Computed values

Compound & Symmetry & System & Method & Remark & Result & experiment \\
\hline
Cu$_{4}$Mg$_{4}$S$_{5}$Se$_{3}$ & R3m, rhombohedral & - & PET-OMat-S (machine-learned potential) & - & lowest optical phonon at the zone centre (negative if imaginary) 12.98 cm⁻¹ & - \\
HfSiC2 & P63mc & +0.8% biaxial strain in the (0001) plane & HSE06@PBE & - & computed smallest direct gap 1.931 eV & - \\
AlInN$_{2}$ & P3m1, trigonal & biaxial ε$_{∥}$ = +0.5%, (0001) plane & PBE & - & lowest optical phonon at the zone centre (negative if imaginary) 145.4 cm⁻¹ & - \\
GeSi$_{3}$O$_{8}$ & Fmm2, orthorhombic & pressurized to 12 GPa & PBEsol & - & hole mass (harmonic mean over directions) 1.879 m_e & - \\
SrCaPt3O8 & R3m & - & PBEsol & - & hole mass (harmonic mean over directions) 2.596 m_e & - \\
TiSiO$_{4}$ (titanium orthosilicate) & Cmmm, orthorhombic & - & rigid-ion Morse (force field) & without LO-TO splitting & top optical phonon 953 cm⁻¹ & - \\
Ni$_{3}$RuSi$_{8}$ & Cmmm, orthorhombic & biaxial ε$_{∥}$ = +0.5%, (001) plane & MACE-MPA-0 (machine-learned potential) & - & energy relative to the unstrained cell 0.352 meV/atom; mean in-plane stress, positive in tension 0.809 GPa & - \\
MgCaNH & I4$_{1}$md, tetragonal & biaxial ε$_{∥}$ = +0.75%, (100) plane & PBE & - & energy relative to the unstrained cell 0.668 meV/atom; mean in-plane stress, positive in tension 1.041 GPa & - \\
layered perovskite Sr2RuO4 & I4/mmm & -3% biaxial strain in the (001) plane & PBEsol & - & lattice constant a 3.716 Å; lattice constant c 12.91 Å; density 6.341 g/cm³; mean distance to the nearest neighbour 2.092 Å; shortest distance from Sr to its first shell of neighbours 2.443 Å; longest distance from Sr to its first shell of neighbours 2.671 Å & unstrained Sr2RuO4 (K2NiF4 type, I4/mmm): a = 3.87, c = 12.74 Å, density = 5.911 g/cm³ \\
zinc-blende gallium arsenide & F$\bar{4}$3m, cubic & biaxial ε$_{∥}$ = -0.75%, (001) plane & PBE & - & energy relative to the unstrained cell 0.924 meV/atom; mean in-plane stress, positive in tension -0.822 GPa & - \\
Pt$_{2}$SiO$_{4}$ & Fd$\bar{3}$m, cubic & - & PBEsol & - & density 10.12 g/cm³; mean distance to the nearest neighbour 1.835 Å; lattice constant a 8.585 Å; mean distance from the Pt site to its 6 nearest neighbours 2.265 Å & - \\
BaNi2GeAs & C2/m & +1% uniaxial strain along [010] & SevenNet-0 (machine-learned potential) & - & volume 20.3 Å³ per atom & - \\
MoReO$_{5}$ & Cc, monoclinic & - & PBE & - & density of states within about 0.4 eV of the Fermi level 0.367 states/eV per atom & - \\
CdZnSSe & P3m1 & +3% biaxial strain in the (11-20) plane, other dimensions held & LDA & - & mean electron mass 0.08 electron masses & - \\
SnIn$_{3}$ & Cmmm, orthorhombic & biaxial ε$_{∥}$ = +0.75%, (010) plane & PET-OMAD-S (machine-learned potential) & doubtful: it relaxed to a cell whose proportions differ from the given one's by over 8% & energy relative to the unstrained cell 0.109 meV/atom; mean in-plane stress, positive in tension 0.063 GPa & - \\
fluorite-type SrCl2 & Fm-3m & -2% biaxial strain in the (001) plane & PBE & - & volume 28.2 Å³ per atom & unstrained SrCl2 (Fm-3m): volume = 28.23 Å³/atom (diffraction) \\